Simulation summary

Mg4VO5 (C2/m) by r2SCAN -> average volume per atom 9 Å³ per atom
Ca$_{2}$MnO$_{6}$Ta (P2$_{1}$/m, #11) by r2SCAN -> average volume per atom 12 Å³ per atom
CaFe3Si4O12 (P21), temperature: 300 by HSE06 -> Γ$_{4ph}$/Γ$_{total}$ of heat-carrying modes (300 K, BTE, HSE06) 6.8 %, phonon mean free path at which the normalized cumulative κ$_{L}$ reaches 0.5 (BTE with HSE06, T = 300 K) 18.3 nm
Cu$_{2}$GeS$_{3}$TeZn (P1, #1), temperature: 300 by r2SCAN -> lattice thermal conductivity along [001] at 300 K obtained by solving the BTE with r2SCAN force constants 5.92 W m-1 K-1
YGaTe2 (P21/m) by MPB, on r2SCAN+rVV10 with the gap of HSE06 -> smallest centre-to-centre separation of a waveguide pair at λ = 1550 nm 796 nm
indium monotelluride (P6$_{3}$/mmc, #194) by HSE06+D3 -> calculated direct band gap 1.08 eV, D$_{calc}$ 5.93 g/cm^3, formation energy ΔE$_{cp}$ relative to the most competing phases -18 meV per atom [lab value: InTe (P63/mmc): band gap = 1.8 eV (film, 2 layers, scanning tunnelling spectroscopy); InTe (tetragonal, I4/mcm): density = 6.29 g/cm³]
B19 WIr (Pmma) by r2SCAN, from the Fermi surface -> mean intraband plasma frequency 6.58 eV
Sc2RhAl (Fm-3m), spin-orbit: if heavy by isotropic Eliashberg theory in r2SCAN -> superconducting critical temperature T$_{c}$ from the isotropic Eliashberg equations 0.1 K